Simulation summary

| Formula | Space group | System | lab value | Method | Cell volume per atom [Å³/atom] |
|---|---|---|---|---|---|
| In2GeO | I-42d | - | - | PBEsol | 21.6 |
| Ga5P3As2 | C2 | - | - | LDA | 20.9 |
| Ta2Al3Ti2 | R-3m | - | - | PET-OMat-S (machine-learned potential) | 16.7 |
| trigonal Rb2NaMnH6 | P-3m1 | - | - | HSEsol | 17.1 |
| orthorhombic C3H5N3O8 | Cmc2_1 | at 2 gigapascals | C3H5N3O8 (Cmc21) at ambient pressure: volume 10.48 Å³/atom (293 K, diffraction) | r2SCAN+D4 | 9.1 |
| monoclinic NiPtAg4Cu10 | Pm | under uniaxial strain of +3% in the [001] direction | - | EAM (force field) | 13.6 |
| hexagonal MnGa2Al6 | P-62m | - | - | HSE06 | 15.5 |
| tetragonal Ta5W3 | P4/mmm | under uniaxial strain of -2.4% in the [001] direction | - | PET-OMAD-S (machine-learned potential) | 16.7 |
| tetragonal Y5CSe4 | I4/m | - | - | r2SCAN | 22.6 |
| monoclinic Pb2CdS2Se | C2 | - | - | HSE06 | 25.4 |
| hexagonal BaRh2Sn | P6_3/mmc | biaxially strained by -1% in the (10-10) plane | - | PBEsol | 24.2 |
| trigonal NbWMn4 | P-3m1 | biaxially strained by +3% in the (0001) plane | - | r2SCAN | 12.9 |
| monoclinic Pb4Sn2S3Se3 | Cm | biaxially strained by -0.5% in the (100) plane | - | HSE06 | 27.6 |
| tetragonal TeS2 | P4_12_12 | - | - | HSE06 | 27.7 |
| cubic MnRhCoGe | F-43m | - | - | r2SCAN-L | 12.9 |
| cubic MgPtNiIn | F-43m | under uniaxial strain of +2% in the [111] direction | - | PBEsol | 15.5 |
| orthorhombic GaAlPAs | Pmm2 | biaxially strained by +2.25% in the (100) plane | - | GFN1-xTB (tight binding) | 22.9 |
| Nb2O5 | Pmma | - | Nb2O5 (C2/c): volume 11.91 Å³/atom (diffraction) | r2SCAN | 12.5 |
| monoclinic W2VS3Se3 | Cm | biaxially strained by -3% in the (100) plane | - | r2SCAN+D3(BJ) | 18.3 |
| Bi4SSe3Te2 | R3m | - | - | rev-vdW-DF2 | 30.2 |
| triclinic C12H10CuN12 | P-1 | biaxially strained by -1.5% in the (001) plane | unstrained C12H10CuN12 (P-1): volume 10.92 Å³/atom (293 K, diffraction) | rVV10 | 10.3 |
| trigonal Ru2AgCu5 | P3m1 | under uniaxial strain of +1.5% in the [0001] direction | - | LAK | 13.9 |
| rhombohedral Pt2Cu2Ga | R-3m | - | - | PET-OMat-S (machine-learned potential) | 14.2 |
| monoclinic C4S6 | P2_1/c | - | volume 19.62 Å³/atom (293 K, diffraction) | r2SCAN+D3(BJ) | 19.0 |
| rhombohedral Mo3Ru4Zn | R-3m | - | - | PBEsol | 14.1 |
| rhombohedral LaY3Zn3Ga | R3m | ordered R3m structure with 50% unlike-atom pairs | - | SevenNet-0 (machine-learned potential) | 23.9 |
| orthorhombic HI | Pnma | - | HI (C2/c): volume 28.91 Å³/atom (diffraction) | rev-vdW-DF2 | 27.7 |
| monoclinic Sn2Cr3S8 | C2/m | - | - | MACE-MPA-0 (machine-learned potential) | 21.0 |
| monoclinic GeClBr | C2/m | at 2 gigapascals | - | rev-vdW-DF2 | 25.6 |
| tetragonal TiTa2Mo | P4/mmm | - | - | PET-OMat-S (machine-learned potential) | 17.3 |
| orthorhombic ordered Ta0.5Nb0.5Pd2 | Cmmm | biaxially strained by -2% in the (001) plane | - | HSEsol | 15.0 |
| monoclinic CrTa4NbGe6 | P2/m | - | - | PBEsol | 17.2 |